Computed values

Formula  Symmetry  Case  measured  Theory  Remark  Result
Zn3Al4Ga  R-3m  +2.4% [1-100]/[11-20] shear strain  -  vdW-DF3-opt2  -  density of states N(E) averaged over approximately EF ± 0.2 eV 0.343 states/eV per atom
Ti2Co2In  P4/mbm  -  -  r2SCAN  -  density of states N(E) averaged over approximately EF ± 0.2 eV 0.743 states/eV per atom
C14H10N2  P21/c  at 0.5 GPa  C14H10N2 (P21/c) at ambient pressure: volume = 9.51 Å³/atom (296 K, diffraction)  rVV10  -  average volume per atom 8.7 Å³ per atom
C2H6N10S2  P-1  external pressure of 3 GPa  -  HSE06+D3(BJ)  without LO-TO splitting  highest optical phonon frequency at Γ 3194 cm^-1